| Crystal | Space group | System | Functional | Remark | Result | observed |
|---|---|---|---|---|---|---|
| orthorhombic TiSiO₄ | #65 | -2.25% uniaxial strain along [100], other dimensions held | GW (G0W0@PBE) | - | calculated smallest direct gap 2.751 eV | - |
| hexagonal BiTaSe₄ | #187 | +3% biaxial strain in the (0001) plane | PBE+D3(BJ) | - | calculated band gap 0.0 eV | - |
| rhombohedral ZrTa₄C₅ | #166 | +1.6% uniaxial strain along [0001] | r²SCAN | - | lattice constant a 3.176 Å; lattice constant c 39.73 Å; density 12.56 g/cm³; mean distance to the nearest neighbour 2.248 Å; shortest distance from Ta to its first shell of neighbours 2.231 Å; longest distance from Ta to its first shell of neighbours 2.255 Å | - |
| Sr3ZrHf2O9 | P4/mmm | - | r²SCAN | - | lattice constant a 4.120 Å; lattice constant c 12.36 Å; density 6.764 g/cm³; mean distance to the nearest neighbour 2.226 Å; shortest distance from Sr to its first shell of neighbours 2.906 Å; longest distance from Sr to its first shell of neighbours 2.928 Å | - |
| Ti2WMoS8 | P3m1 | +2.4% shear strain between [1-100] and [11-20] | GFN1-xTB (tight binding) | - | density of states within about 0.4 eV of the Fermi level 0.386 states/eV per atom; energy relative to the unstrained cell 1.614 meV/atom; shear stress 1.254 GPa | - |
| vacancy-ordered double perovskite Cs₂PtCl₆ | - | +1.5% biaxial strain in the (001) plane | PBEsol | doubtful | hole mass (harmonic mean over directions) 3.198 m_e | - |
| rhombohedral In₃GaSe₂S₂ | #160 | +2.4% biaxial strain in the (0001) plane | MS2 | - | calculated smallest direct gap 0.496 eV | - |
| hexagonal CoPd | #187 | on the lattice of CoAg | LAK | - | magnetic moment 1.1 μB per atom | unstrained CoPd (alloy, Fm-3m): saturation moment per atom 1.165 μB (magnetic induction) |
| CdCl2-type NiCl₂ | - | -3% biaxial strain in the (0001) plane, other dimensions held | PBE+D3(BJ) | - | calculated band gap 0.9 eV | unstrained NiCl2 (R-3m): band gap 4.7 eV |
| monoclinic Hf₂Zr₂AuCu | #12 | -1.5% biaxial strain in the (010) plane | LDA | - | density of states within about 0.2 eV of the Fermi level 0.555 states/eV per atom | - |
| AsSbSe3 | R3m | - | r²SCAN | - | hole mass (harmonic mean over directions) 0.455 m_e | - |
| monoclinic ZrPtS₄ | #10 | - | LAK | - | electron effective mass 0.46 electron masses | - |
| Co4Pt3Pd | Pmmm | at 16 GPa | PBEsol | - | longest distance from Co to its first shell of neighbours 2.605 Å; change in volume -5.615 % | - |
| chalcopyrite CuInS2 | I-42d | - | PBE | - | volume 22 Å³ per atom | volume 21.22 Å³/atom (diffraction) |
| NbTiS4 | - | sheet, on the lattice of NbWS4 | PBE | - | work function 6.0 eV | - |
| cubic Pb₂FeAsO₆ | #225 | at 5 GPa | PBEsol | - | lattice constant a 7.699 Å; density 9.331 g/cm³; mean distance to the nearest neighbour 2.041 Å; mean distance from the As site to its 6 nearest neighbours 1.852 Å | - |
| tetragonal BaCrSb₂ | #139 | +0.75% uniaxial strain along [001] | PBE | - | volume 31 Å³ per atom | - |
| orthorhombic CsCu₂Br₃ | #63 | - | GLLB-SC | - | electron effective mass 0.40 electron masses | - |
| SbInSe₂Te | - | nanosheet, +0.5% biaxial strain in its plane | revPBE+D3(BJ) | doubtful | ionization energy 4.9 eV | - |
| monoclinic Zr₃TaTe₈ | #10 | - | rev-vdW-DF2 | doubtful: the average over energy may be far from the value at the Fermi level itself, and can even change the other way | density of states within about 0.4 eV of the Fermi level 0.431 states/eV per atom | - |
| monoclinic Se₃Cl₂ | #14 | - | PBE+D3(BJ) | doubtful | hole mass (harmonic mean over directions) 1.183 m_e | - |
| trigonal SrGaGeH | #156 | - | PBEsol | - | lowest optical phonon at the zone centre (negative if imaginary) 117.2 cm⁻¹ | - |
| TaWS₃Se | - | nanosheet, +1% uniaxial strain in its plane, at right angles to a shortest lattice vector | PBE | - | density of states within about 0.2 eV of the Fermi level 0.479 states/eV per atom; energy relative to the unstrained cell 1.019 meV/atom; uniaxial stress, positive in tension 1.101 N/m | - |
| tetragonal CrTaN₂ | #123 | spins ferromagnetic | TPSS | - | density of states within about 0.4 eV of the Fermi level 0.434 states/eV per atom; spin polarisation near the Fermi level 3.54 %; largest spin moment on one atom 2.485 μB | - |